Simulation summary

tetragonal KMg₄Sb₃ (space group P4/mmm), neutral Sb_Mg, 32-atom host supercell, chemical potentials taken from the elemental phases by PET-OMat-S (machine-learned potential) → E_f 1.8 eV
orthorhombic AlHfRh (space group Pnma), (010) face, 8.5-Å-thick slab by rev-vdW-DF2 → theoretical energy gap 0.0 eV
tetragonal Ir₃Rh₅ (space group P4/mmm), (110) face, 5.7-Å-thick slab by r2SCAN → mean nearest-neighbour (NN) spacing 2.627 Å, extent of the slab's atomic coordinates along the surface normal 3.695 Å, minimum nearest-neighbour distance 2.617 Å
monoclinic thallium monotelluride (space group C2/c), Pb_Tl, sublattice concentration 1/16 by HSE06 (remark: doubtful) → density of states within about 0.4 eV of the Fermi energy 0.130 states/eV per atom
tetragonal AgPd₆Pt (space group P4/mmm), Fe_Pt, sublattice concentration 1/4 by PBEsol → density of states within about 0.4 eV of the Fermi energy 1.312 states/eV per atom, spin polarization near the Fermi level -6.63 %, net μ_spin per cell 6.957 μ_B, maximum local spin moment 3.403 μ_B
tetragonal Al₄Co₃Ni (space group P4/mmm), neutral V_Al (next to 8 Co), 32-atom host supercell, chemical potentials taken from the elemental phases by PBEsol → E_f 3.5 eV
monoclinic As₅GaIn₅Sb (space group Cm), S_As (site 1 of 5), sublattice concentration 1/15 by optB88-vdW → theoretical occupied-unoccupied gap 0.000 eV
cubic Ca₃GaN (space group Pm-3m), neutral V_N, 35 atoms/cell by HSE06 → density of states within about 0.4 eV of the Fermi energy 0.530 states/eV per atom
hexagonal C₂CuGaNb₄ (space group P-6m2), (11-20) face, 4.7-Å-thick slab by HSE12s → theoretical energy gap 0.0 eV
monoclinic ordered Hf₂.₅Ti₀.₅MoN₄ (space group P2/m) by r2SCAN → formation enthalpy -1.6 eV/atom
rhombohedral lutetium oxide (space group R-3c), (0001) face, 7.4-Å-thick slab by HISS → theoretical energy gap 4.2 eV; vs measured: bulk Lu2O3 (Ia-3): band gap = 5.5 eV (optical edge)
ZrS3 (space group P21/m), Zn substituting for Zr, 1 in 8 by rVV10 (remark: doubtful) → theoretical largest spacing between adjacent energy levels near the Fermi level 0.629 eV; vs measured: undoped ZrS3 (P21/m): band gap = 2.0 eV (roughly, at an unstated temperature)
monoclinic Ag₃Al₅ (space group Cm) by r2SCAN → minimum nearest-neighbour distance 2.719 Å
cubic PRhS (space group P2₁3) by AM05 (remark: doubtful: it includes the strain energy of another functional's geometry) → formation enthalpy -0.8 eV/atom
trigonal ordered Cd₀.₅Zn₀.₅S₀.₆₂₅Te₀.₃₇₅ (space group P3m1), Se_S (site 5 of 5), sublattice concentration 1/15 by r2SCAN → unit-cell parameter a 4.176 Å, unit-cell parameter c 27.45 Å, average distance from the dopant site to its 4 nearest neighbors 2.597 Å, volumetric strain based on volume per atom 0.521 %
monoclinic Mg₃Ni₇RhY (space group Cm), Cd_Mg (next to 1 Mg, 9 Ni, 3 Rh and 3 Y), sublattice concentration 1/9 by PBEsol → substitution energy E_sub 0.4 eV
rhombohedral AlGa₄N₂P₃ (space group R3m), Pb_Ga (site 3 of 4), sublattice concentration 1/12 by r2SCAN → substitution energy E_sub 1.0 eV
K2MgH4 (space group I4/mmm), (001) surface, 13.4 Å film by PBEsol+D3 → CBM depth below vacuum 0.7 eV
orthorhombic CuO₃Y (space group Pnma), (100) face, 12.4-Å-thick slab by HSE06 → mean nearest-neighbour (NN) spacing 1.904 Å, extent of the slab's atomic coordinates along the surface normal 11.11 Å, minimum nearest-neighbour distance 1.796 Å
Ta3Mo (space group C2/m), (100) surface, 4.6 Å film by r2SCAN → E_vac − EF 4.6 eV
orthorhombic CaH₄Pt (space group Immm), (100) face, 5.8-Å-thick slab by GLLB-SC → theoretical smallest direct gap 3.618 eV
trigonal Ca₄LaSr₂ (space group P3m1) by HSE06 (remark: doubtful: it includes the strain energy of another functional's geometry) → formation enthalpy 0.1 eV/atom
SrCa2Au3 (space group P4/mmm), (110) surface, 5.1 Å film by HISS → E_vac − EF 2.6 eV
tetragonal CaIr₄Si₄Zr (space group P4/mmm), Al_Si (site 2 of 2), sublattice concentration 1/16 by HSE06 (remark: doubtful: it includes the strain energy of another functional's geometry) → substitution energy E_sub 0.6 eV
rhombohedral V₄W (space group R-3m), (10-11) face, 10.6-Å-thick slab by HSE06 → theoretical energy gap 0.0 eV
tetragonal Rh₃W (space group I4/mmm), (100) face, 7.6-Å-thick slab by SOGGA → E_vac − EF 4.9 eV
monoclinic ordered In₀.₆₂₅Ga₀.₃₇₅As₀.₃₇₅Sb₀.₆₂₅ (space group Cm), S_As (site 1 of 3), sublattice concentration 1/6 by HSE06 → theoretical occupied-unoccupied gap 0.000 eV
trigonal HfN₃NbTi (space group P3m1), (11-20) face, 4.6-Å-thick slab by HSEsol+SOC (remark: doubtful: it includes the strain energy of another functional's geometry) → surface energy σ 3.0 J m-2
tetragonal N₄OTi₈ (space group P-4m2), Cl_N (site 2 of 3), sublattice concentration 1/8 by rMS-RPBEl → density of states within about 0.4 eV of the Fermi energy 0.613 states/eV per atom
monoclinic InN₃SiZn (space group Cc) by r2SCAN → formation enthalpy -0.6 eV/atom
monoclinic Ag₂Cr₂S₆Sn (space group C2/m) by PBEsol → formation enthalpy -0.4 eV/atom
cubic IrNb₆Sn (space group Pm-3), Sb_Sn, sublattice concentration 1/4 by LAK (remark: doubtful: it includes the strain energy of another functional's geometry) → substitution energy E_sub -0.2 eV